Simulation summary

Calculations on eta-Cu2In (P6_3/mmc) with MACE-MPA-0 (machine-learned potential) yield a volume per atom of 15.5 Å³/atom.
Calculations on ordered In0.25Ga0.25Al0.5N (P3m1) with PET-OMAD-S (machine-learned potential) yield a volume per atom of 11.9 Å³/atom.
With HSE06, we obtain for Hf2ZrSSe5 (P3m1) (-1.6% biaxial strain in the (0001) plane) (remark: doubtful: the step to a band edge, which was taken from another method's bands, may not hold here) a theoretical Eg of 0.63 eV.
Calculations on CsBiRe2O8 (P-3m1) (-3% biaxial strain parallel to (0001)) with PBEsol yield a theoretical Eg of 0.00 eV.
Calculations on D03 Fe3Ga (keeping the Fe3Si lattice) with r²SCAN yield an electronic density of states near the Fermi level (within about 0.2 eV) of 0.896 states/eV per atom, an avg. Fermi velocity vF of 3.069 10⁵ m/s, a degree of spin polarisation around EF of -60.61 % and a largest single-site spin moment (m_max) of 2.479 μ_B. Experiment gives unstrained Fe3Ga (Fm-3m) an ordered moment of 1.5 μB (for Fe, 298 K, site A).
Calculations on KYCo2O6 (P4/mmm) with MACE-MPA-0 (machine-learned potential) yield a lowest optical phonon frequency at Γ (imaginary shown as negative) of -96.72 1/cm.
With PET-OMat-S (machine-learned potential), we obtain for Sc2AlBi3 (P-6m2) (remark: doubtful: it relaxed to a cell whose proportions differ from the given one's by over 8%) a second-order elastic constant C11 of 52.10 GPa, a second-order elastic constant C12 of 38.59 GPa, a second-order elastic constant C13 of 46.05 GPa, a second-order elastic constant C33 of 59.33 GPa and a second-order elastic constant C44 of -16.67 GPa.
With PBEsol, we obtain for GaSc3O6 (R3) a volume per atom of 11.1 Å³/atom.
Calculations on NiCu2Be (P4/mmm) with PBE yield a D_calc of 7.606 g/cm3, an average nearest-neighbor distance of 2.431 Å, a unit-cell parameter a of 3.438 Å, a c-axis length of 3.598 Å and an avg. NN distance at the Be site (12 neighbors) of 2.469 Å.
With LDA, we obtain for alpha-cristobalite-like carbon dioxide a theoretical Eg of 6.46 eV.
Calculations on Sr2Mn6O13 (C2/m) with PBE+U yield a unit-cell parameter a of 14.73 Å, a b lattice parameter of 3.955 Å, a c-axis length of 8.902 Å and an angle between the a and c axes of the conventional cell of 98.40 °.
With AM05, we obtain for ZrN (P63/mmc) a volume per atom of 11.8 Å³/atom. As measured, ZrN (Fm-3m) has a volume of 11.99 Å³/atom (diffraction).
Calculations on ZrPtSi (Pnma) with PBEsol yield a volume per atom of 16.1 Å³/atom. Experimentally, it has a volume of 16.17 Å³/atom (295 K, diffraction).
With PBE, we obtain for ordered Sc0.75In0.125Al0.125N (Pmmm) (-1.5% uniaxial strain parallel to [100]) a mh* (harmonic average over directions) of 0.327 m0, an elastic strain energy of 3.062 meV per atom and a tension-positive uniaxial stress of -5.656 GPa.
Calculations on AlBAs2 (P-6m2) with PBE+D4 yield a volume per atom of 21.3 Å³/atom.
Calculations on CoZnO3 (R-3) (-0.5% uniaxial strain parallel to [0001]) with PBEsol yield a volume per atom of 9.3 Å³/atom.
Calculations on Mn4Ta2O9 (P-3c1) with PBE+U yield a formation energy per atom of -2.68 eV per atom.
Calculations on titanium dioxide(B) with vdW-DF-cx (remark: doubtful) yield a mh* (harmonic average over directions) of 3.972 m0. Experiment gives TiO2 (anatase, I41/amd) a hole mass of 0.8 m_e (298 K).
Calculations on Na2LiSbO4 (P-6m2) (+1% biaxial strain parallel to (0001)) with PBEsol (remark: without LO-TO splitting) yield a top zone-centre optical mode of 788 1/cm.
Calculations on ilmenite-type MgSnO3 (R-3) (at 5 GPa) with LDA (remark: doubtful: it includes the strain energy of another functional's geometry) yield a H − H(R32) of -11.77 meV per atom.
Calculations on NbTi3C2Si2 (Pmm2) (+1% biaxial strain in the (010) plane, other dimensions held) with r2SCAN+rVV10 yield an electronic density of states near the Fermi level (within about 0.2 eV) of 0.614 states/eV per atom.
Calculations on TlRbH2 (P4/mmm) with r²SCAN yield a lowest optical phonon frequency at Γ (imaginary shown as negative) of -185.5 1/cm.
Calculations on Ca2Cr2O5 (Pbam) (-2% biaxial strain in the (001) plane) with r²SCAN (remark: not the ground state) yield a unit-cell parameter a of 5.242 Å, a b lattice parameter of 9.830 Å, a c-axis length of 3.961 Å, a D_calc of 4.298 g/cm3, an average nearest-neighbor distance of 1.997 Å and a minimum first-shell coordination distance d_min of O of 1.858 Å.
With RPBE, we obtain for aluminum nitride (under +1.2% shear between [0001] and [1-100]) a theoretical Eg^dir of 4.013 eV. When unstrained AlN (wurtzite, P63mc) is measured, the band gap is 6.2 eV (300 K, direct).